Calculated properties

1. Mn2Co4Ga2C, (101)-oriented film, thickness: approx. 8 Å, indexing: ordered cell, substitution: Rh for outermost Co: HSE06 calculated electronic band gap 0.00 eV
2. W2MoS4Te2 (Cm): HSE06+D3 calculated electronic band gap 1.32 eV
3. La4Ni6Pt2SiGe7 (I-42m): HISS calculated electronic band gap 0.00 eV
4. MoNi2Si3 (R3m): PBEsol calculated electronic band gap 0.00 eV
5. Ti8Al (I4/mmm), (001)-oriented surface, 5.9-Å-thick slab: HSE03 calculated electronic band gap 0.00 eV
6. K2LaO6At (Fm-3m), (110)-oriented surface, 6.1-Å-thick slab: r2SCAN calculated electronic band gap 1.46 eV
7. Cd5ZnS2Se4 (P31m), (10-10)-oriented surface, 18.9-Å-thick slab: r2SCAN calculated electronic band gap 1.68 eV
8. γ-H4NBr (P4/nmm), sheet, 1 layer: HSE06+D3 calculated electronic band gap 5.98 eV
9. HfW2RuO8 (Cmm2), (010) surface, 3.4 Å film: HSE06 calculated electronic band gap 1.13 eV
10. scheelite holmium orthovanadate, (001)-oriented surface, 11.1-Å-thick slab: HSE06 calculated electronic band gap 4.25 eV [experiment: bulk HoVO4 (I41/amd): band gap 3.79 eV (optical absorption)]
11. Sc2ZnGa (Fm-3m), (110) surface, 11.7 Å film: HSE06 calculated electronic band gap 0.00 eV
12. IrRhNi2 (I-4m2), (100)-oriented surface, 3.6-Å-thick slab: PBEsol+DMFT calculated electronic band gap 0.00 eV